Computed values

| crystal | space group | case | observed | functional | remark | result |
|---|---|---|---|---|---|---|
| cubic calcium fluoride | - | - | bulk modulus = 83 GPa (fluorite) | HSEsol | - | B0 91 GPa |
| cobalt bromide | P-3m1 | - | formation enthalpy = -55.5 kcal/mol (298 K) | vdW-DF-cx | - | ΔEf -0.26 eV/atom |
| corundum-type V2O3 | R-3c | - | volume = 9.91 Å³/atom (diffraction) | MS2 | - | average volume per atom 10.1 A^3/atom |
| Rb2In2(Te4O10)(TeO3)2 | P-1 | - | - | RPBE | - | theoretical minimum direct band gap 3.13 eV |
| CTGS | P321 | - | - | HSEsol | - | ΔEf -2.84 eV/atom |
| ZnSO4·7H2O | P212121 | - | - | PBE+D3 | - | B0 29 GPa |
| Na3Si17 | Fd-3m | - | - | revPBE | - | average volume per atom 20.5 A^3/atom |
| GaV4S8 | F-43m | - | volume = 17.34 Å³/atom (diffraction) | revPBE+D3 | - | average volume per atom 16.3 A^3/atom |
| antifluorite magnesium germanide | - | - | refractive index = 3.9 (at 550 nm, approximate value) | HSE06 | of the electrons alone, at long wavelengths | refractive index 3.68; n_max − n_min 0.000 |
| Magnéli phase tetravanadium heptoxide | - | - | volume = 9.82 Å³/atom (diffraction) | PBE | - | average volume per atom 10.2 A^3/atom |
| magnetite (Fe3O4) | Fd-3m | - | - | B3LYP | - | theoretical electronic band gap 0.91 eV |
| Ru2Ge3 | P-4c2 | - | band gap = 0.34 eV (high-temperature, thermal gap) | PBE0 | - | theoretical electronic band gap 1.41 eV |
| B2 ruthenium aluminide | - | - | a = 2.992 Å (diffraction) | r2SCAN+D3 | - | a 2.969 angstrom |
| rubidium hexafluorozirconate | P-3m1 | - | - | HSE06+D3 | - | ΔEf -3.59 eV/atom |
| pyrophanite (MnTiO3) | R-3 | - | volume = 10.89 Å³/atom (diffraction) | optB88-vdW | - | average volume per atom 10.8 A^3/atom |
| InI | Cmcm | - | static permittivity = 26 (orthorhombic, 298 K) | r2SCAN+rVV10 | - | ε(0) 43.5 |
| Ag2GeS3 | Cmc21 | - | formation enthalpy = -198 kJ/mol (298 K, EMF) | vdW-DF-cx | - | ΔEf -0.21 eV/atom |
| L10 titanium aluminide | - | - | - | RPBE | - | total magnetic moment per atom 0.00 μB per atom |
| Sr5Nb4O15 | P-3c1 | - | volume = 13.30 Å³/atom (293 K, diffraction) | LDA | - | average volume per atom 12.7 A^3/atom |
| wurtzite aluminum nitride | - | - | zone-centre TO phonon = 671.6 cm⁻¹ (wurtzite, E1, zero-pressure intercept of linear pressure fit, Raman scattering) | B3LYP | the highest polar mode's | TO phonon frequency at Γ 663 cm-1 |
| empressite (AgTe) | - | - | - | PBE+D3 | - | ΔEf -0.01 eV/atom |
| rhodochrosite (manganese carbonate) | R-3c | - | C33 = 133 GPa (Brillouin scattering), C44 = 44.5 GPa (Brillouin scattering), C66 = 66 GPa (Brillouin scattering) | PBE | - | C33 112 GPa; C44 33.2 GPa; C66 51.5 GPa |
| B2 cesium chloride | - | on the r2SCAN+rVV10 structure | band gap = 8.3 eV | r2SCAN+rVV10 with independent particles and G0W0's gap, where absorption reaches 1 per μm | - | theoretical optical gap 8.42 eV |
| Rh | Fm-3m | - | shear modulus = 150 GPa (298 K), Young's modulus = 378.93 GPa (A1), Poisson's ratio = 0.27, C11 = 412.6 GPa (single crystal, 300 K), C12 = 193.5 GPa (single crystal, 300 K) | RPBE | - | polycrystalline shear modulus G 144 GPa; isotropic Young's modulus 359 GPa; polycrystalline Poisson's ratio ν 0.250; C11 385 GPa; C12 167 GPa; C13 167 GPa |
| alpha-strontium metatantalate | - | - | band gap = 4.4 eV (powder, diffuse-reflection absorption spectroscopy) | B3LYP | - | theoretical electronic band gap 5.08 eV |
| Li3Al2 | R-3m | - | - | rev-vdW-DF2 | - | average volume per atom 16.0 A^3/atom |
| beryllium sulfate | I-4 | - | formation enthalpy = -281 kcal/mol (298 K) | BLYP | - | ΔEf -1.81 eV/atom |
| α-thorium dicarbide | - | - | volume = 14.69 Å³/atom (diffraction) | revPBE | - | average volume per atom 15.8 A^3/atom |
| pyrochlore KOs2O6 | - | - | - | r2SCAN+D3 | - | site-resolved spin magnetic moment of Os 0.65 μB |
| neodymium hexaboride | Pm-3m | - | C44 = 59 GPa (single crystal, 200 K, ultrasonic) | optB86b-vdW | - | C33 466 GPa; C44 65.3 GPa; C66 65.3 GPa |
| TbInO3 | P63cm | - | volume = 14.14 Å³/atom (273 K, diffraction) | RPBE | - | average volume per atom 14.9 A^3/atom |
| chromium(II) sulfide | C2/c | - | - | PBEsol | - | theoretical electronic band gap 0.00 eV |